First-principles data

| Crystal | Space group | System | Method | Result | experiment |
|---|---|---|---|---|---|
| α-BiB3O6 | - | - | r2SCAN+D4 | formation energy -2.3 eV per atom | - |
| GdHfN2 | Fd-3m | - | PBE | largest atomic moment 6.79 μB; magnetisation 0.00 T; size of the spin polarisation at Fermi level 0.0 %; lead of parallel spins over the best other order -5 meV per magnetic atom | - |
| LiCdTl | I4mm | - | r2SCAN | volume 22 Å³ per atom | - |
| ScCoGa5 | No. 123 | - | PBE | density 6.58 g/cm³; energy above competing phases -24 meV/atom; cohesive energy 3.62 eV/atom; states at Fermi level 0.32 per eV per atom | - |
| Cr3NbO8 | P2 | - | r2SCAN+U | formation energy -2.4 eV per atom | - |
| Fe2O2Cl | No. 12 | - | r2SCAN+U | density 4.13 g/cm³; energy above competing phases 120 meV/atom | - |
| antifluorite Rb2O | - | start: HSE06 | G0W0 from HSE06 | least direct gap by G0W0 from HSE06 4.26 eV; excess of the least direct gap over the band gap by G0W0 from HSE06 0.66 eV | - |
| BaAc2P2 | No. 129 | - | r2SCAN | magnetic moment 0.0 μB per atom | - |
| LiCrO2 | No. 141 | - | r2SCAN+U | largest atomic moment 2.41 μB; magnetisation 0.00 T; lead of parallel spins over the best other order -48 meV per magnetic atom | LiCrO2 (R-3m): ordered moment = 2.68 μB (for Cr, give or take 0.13) |
| Fe3As | I4/mmm | - | r2SCAN | calculated band gap 0.0 eV | - |
| Sr5Sn3 | No. 140 | - | r2SCAN | calculated band gap 0.0 eV | - |
| RbCaAs | No. 129 | - | r2SCAN+rVV10 | energy given off on taking up O2 9.17 eV per molecule; mass that the first step takes up as O2 8.0 % | - |